{"formula": "K2Ca(CO3)2", "sg": "R-3m", "xc": "vdW-DF2, Reuss's bound, as under hydrostatic pressure", "bulk modulus [GPa]": 46, "experiment": "bulk modulus = 48.8 GPa (single crystal, 298 K, single-crystal synchrotron XRD in helium to 6 GPa)"}
{"formula": "spessartine (Mn3Al2Si3O12)", "xc": "PBEsol, Reuss's bound at 300 K, on the crystal relaxed again in that", "bulk modulus [GPa]": 161, "experiment": "bulk modulus = 174 GPa (spessartine, 298 K)"}